Formula & Space group & System & lab value & Theory & Remark & Result \\
\hline
HfZr₆In & P6̄m2, No. 187 & Ta(Zr) (site 1 of 2), 5.56% Ta doping & - & r2SCAN-L & - & average DOS within approximately ±0.4 eV of the Fermi level 0.996 states/eV per atom \\
ZnAs2 & P21/c & (001) surface, 11.7 Å film & - & DFT-HSE06 & - & average nearest-neighbor distance 2.400 Å; z_max − z_min of the slab's atomic positions 10.90 Å; shortest interatomic distance 2.272 Å \\
TiRuNiAl & F-43m & neutral Ni vacancy, 32-atom cell, from the pure elements & - & DFT-r2SCAN & - & formation energy 1.39 eV \\
Ta₂Nb₄CN₅ & Pmm2, No. 25 & W(Ta) (next to 6 N), 1 in every 8 substituted & - & DFT-r2SCAN & - & length of lattice vector a 2.871 Å; b 2.963 Å; c 15.37 Å; average distance from the dopant site to its 6 nearest neighbors 2.196 Å; atomic volume change ΔΩ/Ω0 -0.278 % \\
CuCoS₂ & - & (112̄0) surface slab, thickness ≈ 12 Å, indices referred to the ordered cell, Ni substituted for the outermost Co & - & DFT-HSE06 & doubtful: this k-mesh is coarse for a metal & work function φ 5.74 eV \\
(1 0 0)-oriented Sr₃Cu₂Ga₇ surface & C2/m, No. 12 & slab thickness = 13.7 Å & - & DFT-PBEsol & doubtful & surface formation energy 0.82 J/m^2 \\
ZrZn₃ & Pm3̄m, No. 221 & W(Zr), 1 in every 8 substituted & - & optB88-vdW & - & average DOS within approximately ±0.4 eV of the Fermi level 0.589 states/eV per atom \\
Ge₄SSe₃ & Pm, No. 6 & Ga(Ge) (site 3 of 4), 6.25% Ga doping & GeS0.25Se0.75 (alloy, Pnma): band gap 1.27 eV (nanostructure, diffuse reflectance) & rev-vdW-DF2 & - & theoretical largest eigenvalue gap in the neighborhood of the Fermi level 0.507 eV; theoretical E_gap (HOMO-LUMO) 0.000 eV \\